First-principles data

crystal & symmetry & system & method & remark & mean electron mass [electron masses] & expt. \\
\hline
cubic SrTiO3 & Pm-3m & +2% uniaxial strain along [110] & PW91 & - & 0.58 & SrTiO3 (Pm-3m): electron mass = 1.8 mₑ (roughly, a density-of-states mass, at light doping, below 9 K, from the electronic specific heat, on Nb-doped single crystals) \\
orthorhombic InB7N8 & Cmm2 & at 4 GPa & optB86b-vdW & - & 0.86 & - \\
monoclinic ordered MgCdPBr0.5Cl0.5 & C2 & - & GLLB-SC & doubtful & 0.49 & - \\
monoclinic YLuSi2O7 & C2 & - & PBEsol & - & 0.48 & - \\
MgZnGe2O6 & Cm & - & PBEsol & - & 0.29 & - \\
orthorhombic FeAsI & Pmn21 & - & PBEsol+U & doubtful & 1.37 & - \\
MgCdZnO3 & P21 & -1.5% biaxial strain in the (001) plane & PBEsol & doubtful: it relaxed to a cell whose proportions differ from the given one's by over 8% & 0.20 & - \\
A-type yttrium(III) oxide & - & -0.5% biaxial strain in the (0001) plane & revPBE & - & 0.79 & - \\
trigonal MgZn5STe5 & P3m1 & - & r2SCAN & - & 0.22 & - \\
beta-bismuth(I) iodide & - & - & rev-vdW-DF2 & - & 0.17 & electron mass = 0.15 m_e (2.6e+18 carriers per cm³, in the basal plane, Shubnikov-de Haas cyclotron mass) \\
monoclinic Na2CuF4 & P21/c & +2% uniaxial strain along [010] & PBE & doubtful & 5.17 & - \\
monoclinic TaVO5 & P21/m & +1% uniaxial strain along [100], other dimensions held & PBEsol & - & 2.36 & - \\
tetragonal TlNaCl2 & P4/mmm & - & revPBE & - & 0.60 & - \\
trigonal MgZn5O6 & P3m1 & +2% biaxial strain in the (0001) plane, other dimensions held & PBE & - & 0.20 & - \\
molybdenum(IV) sulfide & - & two-dimensional crystal, +2.4% biaxial strain in its plane & GLLB-SC & - & 0.37 & - \\
monoclinic Ca2Mg4SbBi3 & Cm & - & GLLB-SC & doubtful & 0.09 & - \\
pyrite-type HAlO2 & - & - & PBEsol & - & 0.37 & - \\
sinoite (disilicon dinitride oxide) & - & +1% biaxial strain in the (001) plane, other dimensions held & PBE & - & 0.45 & - \\
cubic Cs3Sb & Fm-3m & -3% uniaxial strain along [110] & PBEsol & - & 0.14 & - \\
tetragonal ordered Ba0.5Ca0.5HfO3 & P4/mmm & - & PBEsol & - & 0.47 & - \\
ordered Mo0.5W0.5S2 & - & two-dimensional crystal, +1.5% uniaxial strain in its plane, at right angles to a shortest lattice vector & GFN1-xTB (tight binding) & - & 0.47 & - \\
trigonal ordered WS1.25Se0.75 & P3m1 & -0.5% biaxial strain in the (0001) plane & vdW-DF-cx & - & 0.50 & - \\
SiGeO4 & Pmn21 & - & PBE+U & - & 0.34 & - \\
Mg2Zn2S3Se & Amm2 & +2% biaxial strain in the (100) plane, other dimensions held & PW91 & - & 0.19 & - \\